Calculated properties

With PET-OMat-S (machine-learned potential), we obtain for TaVIr2 in I-4m2 (on the lattice of TaCoIr2) a lowest zone-centre optic mode frequency (negative when imaginary) of 129.1 cm^-1.
With TPSS, we obtain for Sc2SiTe in #166 an electronic density of states near the Fermi level (within about 0.2 eV) of 0.195 states/eV per atom and a mean carrier speed at the Fermi energy of 5.628 10⁵ m/s.
Calculations on zinc metavanadate in #38 (biaxial ε_∥ = +2%, (001) plane) with r²SCAN yield an average volume per atom of 15.1 Å3/atom. As measured, unstrained ZnV2O6 (C2) has a volume of 11.07 Å³/atom (diffraction).
Calculations on Mg2ZrTiO6 in #12 with revPBE0 yield a theoretical bandgap of 4.68 eV.